Computed values

a (011)-oriented double perovskite TaLa2NaO6 surface was studied in r2SCAN+rVV10 (remark: about 1.7 eV more on a face of like energy), where its semilocal EA equals 0.05 eV and its ionization potential (semilocal DFT) equals 4.59 eV.
Ni21Ga2B6 in Fm-3m was studied in r²SCAN, where its maximum local moment m_max equals 0.69 μ_B, its magnetisation μ0M equals 0.08 T, its absolute DOS spin polarization at EF equals 33 % and its energy by which FM order is favored over the best competing order equals 18 meV per magnetic atom.
Within r2SCAN+rVV10, K3TeCl in P2_1/m, no. 11 is found to have a bulk modulus B0 of 14 GPa.
Ag3HfTe4 in P-43m was studied in r²SCAN, where its shear modulus equals 4 GPa and its elastic modulus equals 10 GPa.
the vanadium ruthenium silicide V3Ru4Si in R-3m, no. 166 was studied in r²SCAN, where its ρ_calc equals 9.29 g/cm^3, its energy relative to competing phases equals -3 meV atom⁻¹, its crystal binding energy relative to isolated atoms equals 5.97 eV per atom and its Fermi-level density of states equals 0.67 per eV per atom.
Within r²SCAN, a (111)-oriented surface of tantalum hydride TaH2 in Fm-3m, no. 225 is found to have an E_ads(F) from r2SCAN of -1.307 eV.
HfLi2Se2S in Immm, no. 71 was studied in r2SCAN+rVV10, where its calculated minimum direct energy gap equals 1.50 eV.
a (11-1)-oriented monoclinic IrSrO3 surface was studied in r²SCAN, where its surface energy equals 1.12 J/m^2.
Within r²SCAN, the bismuth cadmium aluminum oxide BiCd2AlO6 in R3, no. 146 is found to have a shear modulus of 51 GPa and an elastic modulus of 138 GPa.
Fe at the Sn position (Fe_Sn) in Sn2Cd2SbAs3 in C2, no. 5 was studied in r2SCAN+rVV10, against HSE06's band edges, where its acceptor level above the VBM equals 0.01 eV and its depth of the defect's deepest level from the nearer band edge equals 0.01 eV.
Within r²SCAN, the (100) surface of Zr4Pd2N in Fd-3m is found to have a surface energy of 2.06 J/m^2.
intermetallic Ca13Ir2 in P-1, no. 2 was studied in r²SCAN, where its atomic volume equals 38.3 A^3/atom.
Within r2SCANh, KTaO3 in Pm-3m is found to have an atomic volume of 12.6 A^3/atom. Experiment gives it a volume of 12.69 Å³/atom (298 K, diffraction).
Within r2SCAN+D4, C in R-3m, no. 166 is found to have a magnetization M of 0.00 μB per atom.
Ba2Ti3O8 in C2/m (ion: Cu, by: interstitial, directions: 1) was studied in r2SCAN (on a learned potential's structures, which DFT didn't relax again where its forces were small, with any size correction from that potential's own relaxations) (remark: here with no correction for the supercell's size), where its copper interstitial migration energy along the most favorable pathway equals 0.784 eV.
Within r²SCAN, intermetallic Zr2ZnIn3 in Cmmm, no. 65 is found to have a shear modulus of 56 GPa and an elastic modulus of 141 GPa.
Within r2SCAN+rVV10, the barium magnesium gallium nitride BaMg2Ga2N4 in P4/m, no. 83 is found to have a magnetization M of 0.00 μB per atom.
Al2MgGeN4 in Pmn2_1, no. 31 was studied in derived from HSE06, and from the study of doping limits (r2SCAN, against HSE06's band edges), where its separation of the n-type and p-type Fermi-level pinning energies equals 1.09 eV.
HgCd2S3 in Cc was studied in HSE06 with spin-orbit coupling where it matters, averaged at 300 K, over all directions, where its average hole effective mass (HSE06) equals 0.82 m_e.
Within PBE0, InAg3La2Ca3F18 in P3, no. 143 is found to have a magnetization M of 0.00 μB per atom.
Within r2SCAN+rVV10, the sodium magnesium fluoride NaMgF3 in Cmcm, no. 63 is found to have a magnetization M of 0.00 μB per atom.
CaTeO4 in Pbcn was studied in HSE06, where its calculated band gap equals 4.36 eV.
Within r²SCAN, a (001)-oriented intermetallic Sc5Sn4 surface in Pnma, no. 62 is found to have a vacuum work function of 4.04 eV.
the lanthanum antimonide La2Sb in I4/mmm, no. 139 was studied in r2SCAN+rVV10 (remark: the magnetic order is undecided), where its magnetization M equals 0.27 μB per atom.
the strontium bismuth oxide Sr6Bi3O2 in I4/mmm, no. 139 was studied in r2SCAN+rVV10, where its bulk modulus B0 equals 42 GPa.
Sn3Te2Se in P-3m1, no. 164 was studied in r2SCAN+rVV10, where its formation energy equals -0.34 eV per atom.
a (110)-oriented intermetallic Ni3Cu4Zn surface in P4/mmm, no. 123 (no spin) was studied in r²SCAN, where its surface energy equals 2.02 J/m^2.
the copper magnesium indium sulfide Cu2MgIn2S5 in Cm, no. 8 was studied in the study of doping limits (r2SCAN+rVV10, against HSE06's band edges), where its n-type doping limit (E_CBM − EF) equals 0.34 eV and its EF − EV at the p-type doping limit equals 0.18 eV.
Within r²SCAN, a (114)-oriented intermetallic ZrPt2In7 surface in I4/mmm, no. 139 is found to have a surface energy of 0.89 J/m^2.
Within r²SCAN, intermetallic V2Mn3Ga in Cmmm, no. 65 is found to have an elongation of the equilibrium crystal habit of 1.07, a flatness of the equilibrium crystal shape of 1.016, a weighted surface energy γ̄ (Wulff shape) of 1.89 J/m^2, a formation energy E_f of 5 nm NPs of -0.075 eV per atom and a degree of sphericity of the equilibrium crystal habit of 0.94.
Sr3Fe2TeO9 in C2/m was studied in HSE06, where its calculated minimum direct energy gap equals 3.97 eV.
intermetallic GaSn3Bi in P2_1/m, no. 11 was studied in r2SCAN+rVV10, where its ρ_calc equals 7.79 g/cm^3, its energy relative to competing phases equals 148 meV atom⁻¹, its crystal binding energy relative to isolated atoms equals 3.05 eV per atom and its Fermi-level density of states equals 0.47 per eV per atom.